crystal; symmetry; system; method; remark; result; measured
TiMoB2; No. 109; constrained to the MoMnB2 lattice; DFT (r2SCAN); -; mean density of states in a window of roughly ±0.2 eV centred on EF 0.195 states/eV per atom; -
Al3InNi2; No. 42; -; DFT (PBEsol); -; mean density of states in a window of roughly ±0.2 eV centred on EF 0.433 states/eV per atom; -
Ti3Hf; P63/mmc; on the lattice of Ti3Al; DFT (r2SCAN); -; mean density of states in a window of roughly ±0.2 eV centred on EF 0.830 states/eV per atom; -
Zn2SnSe2Te; No. 164; -; RPBE; -; mean density of states in a window of roughly ±0.2 eV centred on EF 0.141 states/eV per atom; -
NiFeB2; No. 31; biaxially strained by +1.2% in the (001) plane; DFT (PBE); doubtful; mean density of states in a window of roughly ±0.2 eV centred on EF 0.392 states/eV per atom; -
hexagonal tungsten carbide; -; [1-100]–[11-20] shear strain: +2.4%; SCAN; -; "mean density of states in a window of roughly ±0.2 eV centred on EF 0.135 states/eV per atom; E_strain 4.372 meV/atom; τ 5.685 GPa"; -
ReV2NbZr2; No. 12; biaxially strained by +3% in the (010) plane; optB86b-vdW; -; mean density of states in a window of roughly ±0.2 eV centred on EF 1.150 states/eV per atom; -
sodium disulfide (NaS); No. 221; -; DFT (PBEsol); -; "mean density of states in a window of roughly ±0.2 eV centred on EF 0.859 states/eV per atom; average electron speed at the Fermi level 5.186 10⁵ m/s; relative energy E_rel (reference: P63/mmc structure) 353.2 meV/atom"; -
Pb3AuLa2Si3; No. 38; P = 1 GPa; DFT (PBEsol); -; mean density of states in a window of roughly ±0.2 eV centred on EF 0.575 states/eV per atom; -
PbZnSe2; R-3m; -; DFT (PBEsol); -; mean density of states in a window of roughly ±0.2 eV centred on EF 0.058 states/eV per atom; -
Pt2IrNiSi4; Pm; +3% uniaxial strain along [001]; DFT-LDA; -; mean density of states in a window of roughly ±0.2 eV centred on EF 0.267 states/eV per atom; -
PtTi3; No. 223; -; DFT-LDA; -; mean density of states in a window of roughly ±0.2 eV centred on EF 1.258 states/eV per atom; -
PbFe2BaO6; No. 123; -; DFT (PBEsol); -; "mean density of states in a window of roughly ±0.2 eV centred on EF 0.243 states/eV per atom; near-EF spin polarization -13.00 %; largest local spin magnetic moment μ_spin 2.824 Bohr magnetons"; -
NbN; Fm-3m; on the lattice of HfN; rev-vdW-DF2; -; mean density of states in a window of roughly ±0.2 eV centred on EF 0.554 states/eV per atom; -
MoWTaP3; No. 156; +4.5% axial strain along [0001] at fixed cross-section; DFT-LDA; doubtful: the k-mesh, or the interpolation on it, may be too coarse; mean density of states in a window of roughly ±0.2 eV centred on EF 0.454 states/eV per atom; -
Sn2CuAu; No. 164; biaxially strained by -0.8% in the (0001) plane; DFT (PBE); -; "mean density of states in a window of roughly ±0.2 eV centred on EF 0.338 states/eV per atom; average electron speed at the Fermi level 11.07 10⁵ m/s; E_strain 1.307 meV/atom; average in-plane stress (tensile positive) -1.150 GPa"; -
Al3AuLa; No. 107; constrained to the LaCuAl3 lattice; revPBE; -; mean density of states in a window of roughly ±0.2 eV centred on EF 0.256 states/eV per atom; -
Zr5C2N3; R-3m; -; DFT (PBE); -; mean density of states in a window of roughly ±0.2 eV centred on EF 0.235 states/eV per atom; -
NiPtFeMn; No. 47; +3% biaxial (010) strain at constant perpendicular cell length; DFT (PBE); not the ground state; "mean density of states in a window of roughly ±0.2 eV centred on EF 1.273 states/eV per atom; near-EF spin polarization 9.05 %; largest local spin magnetic moment μ_spin 3.003 Bohr magnetons"; -
Ba2SbTaO6; No. 123; P = 8 GPa; DFT (r2SCAN); doubtful; mean density of states in a window of roughly ±0.2 eV centred on EF 0.134 states/eV per atom; -
PtNi; No. 187; -; vdW-DF-C09; -; "mean density of states in a window of roughly ±0.2 eV centred on EF 1.751 states/eV per atom; average electron speed at the Fermi level 2.412 10⁵ m/s; near-EF spin polarization -75.21 %; largest local spin magnetic moment μ_spin 0.798 Bohr magnetons"; Ni0.5Pt0.5 (alloy, Fm-3m): ordered moment = 0.28 μB (for Ni, magnetic diffuse neutron scattering)
NbTiHfN3; No. 156; -; DFT (r2SCAN); -; mean density of states in a window of roughly ±0.2 eV centred on EF 0.356 states/eV per atom; -
VTi7; No. 187; biaxially strained by +1% in the (0001) plane; DFT (PBEsol); -; "mean density of states in a window of roughly ±0.2 eV centred on EF 1.365 states/eV per atom; E_strain 1.090 meV/atom; average in-plane stress (tensile positive) 1.575 GPa"; -
InAuMnZr; No. 99; -; DFT-LDA; -; "mean density of states in a window of roughly ±0.2 eV centred on EF 0.911 states/eV per atom; average electron speed at the Fermi level 2.876 10⁵ m/s; near-EF spin polarization -42.48 %; largest local spin magnetic moment μ_spin 2.894 Bohr magnetons"; -
NbMnO2S2; No. 6; P = 8 GPa; DFT (PBEsol); -; "mean density of states in a window of roughly ±0.2 eV centred on EF 0.539 states/eV per atom; near-EF spin polarization -15.82 %; largest local spin magnetic moment μ_spin 2.568 Bohr magnetons"; -
CrWMoN3; No. 156; -; DFT (PBEsol); -; mean density of states in a window of roughly ±0.2 eV centred on EF 0.662 states/eV per atom; -
CrWSiN; No. 25; constrained to the WMoSiN lattice; DFT-LDA; -; "mean density of states in a window of roughly ±0.2 eV centred on EF 0.628 states/eV per atom; average electron speed at the Fermi level 2.442 10⁵ m/s; near-EF spin polarization -12.53 %; largest local spin magnetic moment μ_spin 0.199 Bohr magnetons"; -
NbSSe; -; sheet, +3% uniaxial strain in its plane, at right angles to a shortest lattice vector; GFN1-xTB (tight binding); -; "mean density of states in a window of roughly ±0.2 eV centred on EF 1.527 states/eV per atom; E_strain 3.297 meV/atom; σ2D (uniaxial, tensile positive) 1.094 N/m"; -
Ca2PbSn5; Pmmm; +3% shear strain between [100] and [001]; DFT (PBE); -; mean density of states in a window of roughly ±0.2 eV centred on EF 0.354 states/eV per atom; -
PtMo; No. 123; -; DFT (PBE); -; "mean density of states in a window of roughly ±0.2 eV centred on EF 0.877 states/eV per atom; average electron speed at the Fermi level 4.505 10⁵ m/s"; -
Cu2CaSrSe4; No. 123; biaxially strained by -1.5% in the (100) plane; DFT (PBE); -; "mean density of states in a window of roughly ±0.2 eV centred on EF 0.322 states/eV per atom; E_strain 2.750 meV/atom; average in-plane stress (tensile positive) -1.175 GPa"; -
Al2Nb; No. 139; constrained to the MoAl2 lattice; DFT (PBEsol); -; "mean density of states in a window of roughly ±0.2 eV centred on EF 1.070 states/eV per atom; average electron speed at the Fermi level 3.224 10⁵ m/s"; -